Simulation summary

crystal  space group  case  experiment  functional  remark  result
Ba2Bi2O7  C2/m  -  -  DFT-r2SCAN  -  calculated E_g (direct) 1.704 eV
Hf3CdC2  P63/mmc  +0.8% biaxial strain in the (11-20) plane  -  PET-OMAD-S (machine-learned potential)  -  strain energy E_s 1.682 meV atom⁻¹; mean in-plane stress (negative in compression) 2.090 GPa
Mg2GeO4  Fd-3m  at 5 GPa  -  r²SCAN+D3(BJ)  -  m_h* (harmonic average over directions) 0.951 m_e
Rh21NiPt2  Immm  -  -  DFT-r2SCAN  -  magnetization M 0.16 μB per atom
TiW3Si2C6  P3m1  -  -  DFT-PBEsol  doubtful: the average over energy may be far from the value at the Fermi level itself, and can even change the other way  average DOS within approximately ±0.4 eV of the Fermi level 0.378 states/eV per atom
ordered Pb2CdO2Br0.5Cl1.5  P1  +1.5% biaxial strain in the (010) plane, other dimensions held  -  vdW-DF3-opt2  -  calculated E_g (direct) 2.444 eV
Y4SeO2  R-3m  -  -  PET-OMat-S (machine-learned potential)  -  average volume per atom 19.7 Å^3/atom
powellite (CaMoO4)  -  +1.6% biaxial strain in the (100) plane, other dimensions held  unstrained CaMoO4 (tetragonal scheelite, I41/a): band gap 4.5 eV (single crystal, optical absorption)  HSEsol  -  calculated E_g (direct) 5.001 eV
BiMoN3  Ama2  -  -  PET-OMAD-S (machine-learned potential)  -  bulk elastic modulus 94 GPa
PbBeS2  R-3m  at 1.5 GPa  -  r²SCAN+rVV10  -  average DOS within approximately ±0.2 eV of the Fermi level 0.060 states/eV per atom
CsYbSe2  P63/mmc  -  volume 30.84 Å³/atom (153 K, diffraction)  DFT-r2SCAN  -  average volume per atom 31.3 Å^3/atom
W8Re  I4/mmm  -  -  HSE12s  -  average volume per atom 15.6 Å^3/atom
C4OS5  Pc  at 8 GPa  -  rVV10  -  m_h* (harmonic average over directions) 1.292 m_e
CuV2Se4  C2/m  -  -  PET-OMat-S (machine-learned potential)  -  average volume per atom 18.3 Å^3/atom
GeI4  C2/c  -  GeI4 (Pa-3): density 4.4 g/cm³  HSE06+D3  -  mass per unit volume 4.003 g/cm3; average nearest-neighbour interatomic distance 2.510 Å; unit-cell parameter a 13.42 Å; unit-cell parameter b 6.434 Å; unit-cell edge length c 12.58 Å; β (conventional cell) 117.6 deg
In4NSb3  R3m  at 4.5 GPa  -  DFT-r2SCAN  -  (V − V_0)/V_0 -7.608 %
La3IrCuNiAl3  P-62m  -  -  DFT-r2SCAN  -  average volume per atom 20.9 Å^3/atom
C9H10P2  P21  -  -  rVV10  -  average volume per atom 10.9 Å^3/atom
TaTiMoPd  P4mm  -  -  DFT (LDA)  -  average DOS within approximately ±0.2 eV of the Fermi level 0.767 states/eV per atom; average Fermi velocity 3.586 10⁵ m/s
CO2  P42/mnm  started as P42/mnm  CO2 (Pa-3): volume 14.82 Å³/atom (150 K, diffraction)  rVV10  doubtful: two programs disagree under rVV10  average volume per atom 14.0 Å^3/atom
RaO  F-43m  -  -  LDA+SOC  -  calculated E_g (direct) 2.543 eV
BaCa4Bi2O2  Pmm2  -  -  DFT-PBEsol  without LO-TO splitting  maximum zone-center phonon frequency (no LO-TO splitting) 421 1/cm
Hf4B2GeZn  P-6m2  on the lattice of Hf4C2GeZn  -  DFT-HSE06  -  calculated band gap 0.00 eV
ordered Hf1.5Ti0.5Ru  Amm2  -  -  DFT-r2SCAN  -  average DOS within approximately ±0.2 eV of the Fermi level 0.925 states/eV per atom
ordered W0.5Mo0.5NbAs2  Pmm2  -  -  PBEsol+SOC  -  average DOS within approximately ±0.2 eV of the Fermi level 0.469 states/eV per atom
Ta2TiSi2C5  P3m1  at 15 GPa  -  DFT-r2SCAN  -  average DOS within approximately ±0.2 eV of the Fermi level 0.323 states/eV per atom
SeO2  P212121  +2.4% shear strain between [100] and [001]  -  B1WC  -  calculated E_g (direct) 4.768 eV
GaAl5P4As2  Cm  +2% biaxial strain in the (001) plane  -  DFT-r2SCAN  -  m_h* (harmonic average over directions) 0.377 m_e; strain energy E_s 8.110 meV atom⁻¹; mean in-plane stress (negative in compression) 3.009 GPa
CuMoSe4  P1  P1 order with 67% unlike pairs  -  DFT-HSE06  doubtful: it includes the strain energy of another functional's geometry  total energy minus that of the P-1 configuration in which 0% of pairs are unlike 42.48 meV atom⁻¹
Ta2NbB6  R-3m  -  -  PET-OMat-S (machine-learned potential)  -  bulk elastic modulus 287 GPa
Y3NbO7  Cmcm  +2.4% biaxial strain in the (001) plane, other dimensions held  -  PBE0  -  calculated E_g (direct) 5.369 eV
Mn2Au3  I4/mmm  +2% biaxial strain in the (001) plane  -  TM  -  magnetization M 1.64 μB per atom